| crystal | space group | functional | ΔE_f [eV atom⁻¹] | expt. |
|---|---|---|---|---|
| Al3Zr (zirconium trialuminide) | P4/mmm, No. 123 | PET-OMat-S (machine-learned potential) | -0.18 | Al3Zr (I4/mmm): formation enthalpy -196 kJ/mol (Knudsen effusion) |